Calculated properties

| Formula | Space group | System | observed | Theory | Remark | E_vac − EF [eV] |
|---|---|---|---|---|---|---|
| Nb3W2Mo | P3m1 | (11-20) surface, 9.1 Å film | - | DFT (PBE) | - | 4.48 |
| ordered In0.75Ga0.25Se | - | Sn_In (site 3 of 3) in a sheet, doped with 8.33% tin | - | PBEsol+D3 | - | 4.12 |
| BeOs2Si | - | (110) film, about 8 Å thick (on the ordered crystal's own axes), with Cd for the outermost Be | - | DFT (PBEsol) | - | 4.47 |
| ReMo2S5Se | Cm, No. 8 | isolated sheet, 1L nanosheet | - | PBE+D3(BJ) | doubtful | 3.89 |
| C54 TiSi2 | Fddd, No. 70 | (001) face, thickness t = 6.4 Å | TiSi2 (Fddd): work function 4.53 eV (photoemission in ultrahigh vacuum) | MS2 | - | 3.81 |
| rutile VO2 | P42/mnm | (001) surface, 4.3 Å film | VO2 (P21/c): work function 4.81 eV | DFT (PBE) | - | 4.93 |
| SnCu3 | Pmmn, No. 59 | (100) face, thickness t = 8.7 Å | - | r2SCAN meta-GGA | - | 4.66 |
| ordered FeSe0.25Te0.75 | Amm2, No. 38 | isolated sheet, 1L nanosheet | - | DFT-LDA | doubtful | 4.38 |
| InNbTiC | P-6m2, No. 187 | (11-20) face, thickness t = 4.7 Å | - | DFT (PBE) | - | 3.77 |
| CrMo3N4 | P-6m2, No. 187 | (11-20) face, thickness t = 7.0 Å | - | DFT (PBEsol) | doubtful | 4.15 |
| PdSn4 | Ccce | (001) surface, 12.8 Å film | - | r2SCAN meta-GGA | - | 4.39 |
| WO2 | - | (110) film, about 10 Å thick, with S for the outermost O | - | DFT-LDA | - | 5.01 |